| Compound | Symmetry | Case | experimental value | Method | Remark | Result |
|---|---|---|---|---|---|---|
| rutile MgF2 | P42/mnm | -2% uniaxial strain along [001] | - | PBE | - | hole effective mass m_h* harmonically averaged over directions 3.053 m0 |
| Nowotny–Juza LiZnP | - | -2.25% axial strain in the [111] direction | unstrained LiZnP (F-43m): band gap = 2.04 eV (optical measurement at room temperature) | PBEsol | - | calculated E_g 1.02 eV |
| Ni3CdN | Pm-3m | - | volume = 11.40 Å³/atom (diffraction) | PBEsol | - | volume per atom 11.0 A^3/atom |
| InBN2 | P-4m2 | - | - | PET-MAD-S 1.6 (machine-learned potential) | without LO-TO splitting | top zone-centre optical mode 905 1/cm |
| AlN | - | under biaxial strain of +2% in the (0001) plane | unstrained AlN (P63mc): shear modulus = 127 GPa (ceramic), Young's modulus = 340 GPa (ceramic, 98% AlN); unstrained AlN (wurtzite, P63mc): C11 = 411 GPa (single crystal, Brillouin scattering), C12 = 140 GPa (300 K) | PBEsol | - | hole effective mass m_h* harmonically averaged over directions 0.632 m0; Hill-averaged shear modulus G_H 115.7 GPa; isotropic Young's modulus in the Voigt–Reuss–Hill (VRH) scheme 285.5 GPa; elastic constant C11 345.4 GPa; elastic constant C12 109.6 GPa |
| cubic ZnO | F4̄3m | -1.2% axial strain in the [110] direction | unstrained ZnO (P63mc): volume = 11.80 Å³/atom (diffraction) | LDA | - | volume per atom 11.5 A^3/atom |
| cubic Mg₂SiO₄ | Fd3̄m | at a pressure of 5 GPa | Mg2SiO4 (forsterite, Pnma) at ambient pressure: thermal conductivity = 3.35 W/(m K) (298 K, substrate ceramic) | PBEsol | - | lowest q = 0 optical phonon frequency ν_opt (minus sign if imaginary) 208.6 1/cm; mean κ_lat (T = 300 K) 40.43 W/(m·K); average lattice thermal conductivity of the isotopically pure crystal at 300 K 41.88 W/(m·K) |
| zinc-blende AlP | F4̄3m | - | thermal conductivity = 90 W/(m K) (zincblende, 298 K) | PBEsol | - | mean κ_lat (T = 300 K) 86.42 W/(m·K); average lattice thermal conductivity of the isotopically pure crystal at 300 K 86.42 W/(m·K) |
| rhombohedral HfNbC | R3m | - | - | PBEsol | - | heat of formation -0.59 eV/atom |
| Pt | Fm-3m | at 20 GPa | Pt (Fm-3m) at ambient pressure: electron–phonon coupling constant = 0.6 (empirical, from tunnelling, Tc and specific heat) | r2SCAN | - | electron-phonon coupling constant λ 0.542; mean free path of electrons at 300 K 6.889 nm |
| fluorite-type SrCl₂ | Fm3̄m | under biaxial strain of +1% in the (001) plane | - | PBEsol | without LO-TO splitting | top zone-centre optical mode 184 1/cm |
| Zr3Al | Pm-3m | at 8 GPa | Zr3Al (Pm-3m) at ambient pressure: volume = 21.18 Å³/atom (diffraction) | PBEsol | - | volume per atom 19.0 A^3/atom |